nichromite (NiCr2O4): theory against experiment

Band gap
- calculated, RPBE: 0.00 eV
- calculated, GGA-PBEsol: 0.00 eV
- calculated, MS2: 1.20 eV
- calculated, GGA-PBE: 0.00 eV
- calculated, BLYP: 0.00 eV
- calculated, r2SCANh: 2.84 eV
- calculated, PBE0: 4.38 eV
- calculated, LDA: 0.00 eV
- calculated, r2SCAN0: 5.43 eV
- calculated, vdW-DF3-opt2: 0.00 eV
- calculated, r²SCAN: 1.12 eV
- calculated, HSE: 0.00 eV
- calculated, LAK: 1.47 eV
- calculated, rSCAN: 0.00 eV
- lab: 1.8 eV (optical gap, spinel, ceramic, 298 K, UV-Vis absorption)

Net moment
- calculated, rev-vdW-DF2: 0.143 μB/atom
- calculated, optB86b-vdW: 0.143 μB/atom
- calculated, LDA: 0.571 μB/atom
- calculated, HSE: 0.571 μB/atom
- calculated, BEEF-vdW: 0.571 μB/atom
- calculated, revPBE: 0.571 μB/atom
- calculated, GGA-PBE: 0.571 μB/atom
- calculated, RPBE: 0.571 μB/atom
- calculated, AM05: 0.143 μB/atom
- calculated, GGA-PBEsol: 0.143 μB/atom
- calculated, vdW-DF-cx: 0.143 μB/atom
- calculated, LAK: 0.571 μB/atom
- calculated, vdW-DF2: 0.571 μB/atom
- calculated, r²SCAN: 0 μB/atom
- lab: 0.043 μB (saturation moment per atom, spinel)

Lattice constant a
- calculated, B3LYP: 8.386 Å
- calculated, revPBE: 8.399 Å
- calculated, vdW-DF-cx: 8.224 Å
- calculated, optB86b-vdW: 8.256 Å
- calculated, GGA-PBE: 8.333 Å
- calculated, LDA: 8.073 Å
- calculated, PBE0: 8.311 Å
- calculated, GGA-PBEsol: 8.211 Å
- calculated, rev-vdW-DF2: 8.264 Å
- calculated, vdW-DF2: 8.502 Å
- calculated, BEEF-vdW: 8.396 Å
- calculated, r2SCAN0: 8.29 Å
- calculated, HSE: 8.312 Å
- calculated, r²SCAN: 8.294 Å
- lab: 8.309 Å (302 K, diffraction)